First-principles data

Q: What does rVV10 give for Br4 Co1 Cr3 Te4 (P1)?
A: The E<sub>form</sub> is -0.5 eV/atom.

Task: estimate the rev-vdW-DF2 result for neutral Va<sub>Te</sub> (site 2 of 4) in Cs1 Te4 (P2<sub>1</sub>/c) (supercell of 40 atoms, under cesium-rich conditions) (remark: doubtful: it includes the strain energy of another functional's geometry).
Answer: formation energy E<sub>f</sub> 0.2 eV

Task: estimate the SOGGA result for TaNbSn4 (I422).
Answer: atomic volume 22 A^3/atom

Q: What does DFT (PBEsol) give for Hf1 Mg1 Pd1 Pt1 (F-43m)?
A: The bulk modulus B is 157 GPa.

Task: estimate the r2SCAN meta-GGA result for Al7 In1 Pt6 Si1 (P1).
Answer: mass per unit volume 10.21 g/cm^3, mean nearest-neighbour (NN) spacing 2.529 Å, a 6.753 Å, lattice constant b 6.761 Å, lattice constant c 6.766 Å and average nearest-neighbor distance around In (CN = 11) 2.885 Å

Task: estimate the r2SCAN meta-GGA result for the (110) tin monosulfide surface (I4/m) (11.8 Å thick film).
Answer: theoretical direct gap E<sub>g</sub>,dir 1.828 eV
In experiments on bulk SnS (orthorhombic, Pnma), the smallest direct gap is 1.3 eV.

Q: What does HSE06 hybrid DFT give for Rb1 Sb1 (P2<sub>1</sub>2<sub>1</sub>2<sub>1</sub>)?
A: The a is 7.249 Å, the lattice constant b is 7.471 Å and the lattice constant c is 12.95 Å.
In experiments on Rb1 Sb1 (P212121), a = 7.197, b = 7.315, c = 12.815 Å (diffraction, on the paper's own axes).

Q: What does r2SCAN meta-GGA give for the (11-20) Ga2 In1 Rh1 Sc4 surface (R-3m) (9.5 Å thick film)?
A: The work function is 3.6 eV.

Q: What does r2SCAN meta-GGA give for Au<sub>Pt</sub> in Ni2 Pt1 Ru1 (P4/mmm) (sublattice concentration 1/8)?
A: The density of states within about 0.4 eV of the Fermi energy is 1.150 states/eV per atom.

Task: estimate the vdW-DF-C09 result for Cl<sub>S</sub> (site 1 of 3) in Ba1 Cu1 La1 S3 (Pnma) (sublattice concentration 1/24).
Answer: theoretical widest DOS gap near the Fermi level E<sub>F</sub> 1.035 eV and theoretical highest occupied to lowest unoccupied eigenvalue gap 0.000 eV

Task: estimate the DFT-LDA result for neutral Va<sub>N</sub> in C1 Mg2 N1 Zr4 (P-3m1) (32-atom simulation cell).
Answer: density of states within about 0.4 eV of the Fermi energy 0.696 states/eV per atom

Task: estimate the PET-OMAD-S (machine-learned potential) result for neutral In<sub>Ag</sub> in Ag1 In1 Sc1 Y1 (F-43m) (pure-element reservoirs, 32-atom supercell).
Answer: formation energy E<sub>f</sub> -0.3 eV

Q: What does DD-r2SCANH give for chalcopyrite silver aluminum sulfide (I-42d)?
A: The theoretical widest DOS gap near the Fermi level E<sub>F</sub> is 3.778 eV and the theoretical highest occupied to lowest unoccupied eigenvalue gap is 3.778 eV.
Measurements on it find a band gap of 3.13 eV (single crystal, room-temperature gap).

Q: What does HSE06 hybrid DFT give for Zn<sub>P</sub> in a sheet of Ag1 P2 S6 V1 (sublattice concentration 1/4) (remark: not the ground state)?
A: The substitutional energy is 2.2 eV.

Q: What does GW (G0W0@r2SCAN) give for a neutral N interstitial in CsCdN3O6 (R3) (33-atom cell) (remark: doubtful)?
A: The theoretical widest DOS gap near the Fermi level E<sub>F</sub> is 2.750 eV.

Q: What does r2SCAN meta-GGA give for a vanadium substitutional on Ta (12-fold site) in B4 Ta3 (Immm) (sublattice concentration 1/15)?
A: The a is 3.123 Å, the lattice constant b is 3.275 Å, the lattice constant c is 13.98 Å, the average of the 12 shortest interatomic distances from the doping site is 2.424 Å and the ΔV<sub>atom</sub>/V<sub>atom</sub> is -0.885 %.

Q: What does DFT (PBEsol) give for HfTiTe2 (P-62m)?
A: The E<sub>form</sub> is -0.7 eV/atom.

Q: What does DFT (PBEsol) give for Hf1 Nb1 Ni2 Si4 (P4mm) (remark: doubtful)?
A: The maximum local spin moment is 0.000 Bohr magnetons and the degree of spin polarisation around E<sub>F</sub> is -1.88 %.

Task: estimate the DFT (PBEsol) result for a neutral Ba vacancy (site 2 of 2) in Ba3ZrRu2O9 (P63/mmc) (30-atom cell, from the pure elements).
Answer: formation energy E<sub>f</sub> 6.4 eV

Q: What does DFT-LDA give for Ir2 Pd1 Y3 (Cmmm) (remark: doubtful: it includes the strain energy of another functional's geometry)?
A: The E<sub>form</sub> is -0.8 eV/atom.

Task: estimate the HSE06 hybrid DFT result for the (10-10) Co1 Ni2 Zn1 surface (R-3m) (3.6 Å thick film).
Answer: theoretical E<sub>gap</sub> 0.0 eV

Task: estimate the DFT (PBEsol) result for the (100) surface of Ir3RhAl4 (I4/mmm) (8.4 Å film).
Answer: work function 5.1 eV

Task: estimate the GAM result for As substituting for Sn in TiCoCuSn (F-43m) (1 in 8) (remark: doubtful).
Answer: total spin moment m<sub>s</sub> of the cell 1 Bohr magnetons

Task: estimate the SCAN+rVV10 result for orthorhombic barium orthosilicate (Pnma).
Answer: theoretical E<sub>gap</sub> 5.4 eV

Q: What does DFT-LDA give for Ge3 Si5 Ti3 Zr1 (P2)?
A: The density of states within about 0.4 eV of the Fermi energy is 0.382 states/eV per atom.

Q: What does PBEsol+DMFT give for C3 Cr2 Ti2 (C2/m)?
A: The largest screened d-shell local moment in the paramagnetic phase is 0.281 Bohr magnetons, the largest unscreened (instantaneous) d-shell local moment is 1.888 Bohr magnetons and the QP mass enhancement is 1.262.

Task: estimate the PET-OMat-S (machine-learned potential) result for the (11-20) Ba2 Bi1 Li2 Sb1 surface (P-6m2) (12.3 Å thick film).
Answer: surface formation energy 0.6 J/m²

Task: estimate the HSE06 hybrid DFT result for the (110) Ag2 Cu1 Mg1 surface (Fm-3m) (11.1 Å thick film) (remark: doubtful: it includes the strain energy of another functional's geometry).
Answer: surface formation energy 0.9 J/m²

Q: What does HSE06 hybrid DFT give for W<sub>Zr</sub> in O1 Sc1 Zr3 (R-3m) (sublattice concentration 1/21) (remark: doubtful: it includes the strain energy of another functional's geometry)?
A: The substitutional energy is 2.2 eV.

Task: estimate the PBEsol+D3(BJ) result for neutral O<sub>i</sub> in stishovite (silica) (24-atom simulation cell).
Answer: theoretical widest DOS gap near the Fermi level E<sub>F</sub> 5.413 eV and theoretical highest occupied to lowest unoccupied eigenvalue gap 5.413 eV
Experimentally, undoped SiO2 (P42/mnm) has an optical gap of 8.75 eV (single crystal, 290 K, optical absorption threshold).

Q: What does revTPSS give for Ba1 Ca1 O3 Pd1 (C2/c) (remark: doubtful: it includes the strain energy of another functional's geometry)?
A: The E<sub>form</sub> is -2.0 eV/atom.

Q: What does DFT (PBEsol) give for C8 Hf7 Ti1 (C2/m)?
A: The bulk modulus B is 248 GPa.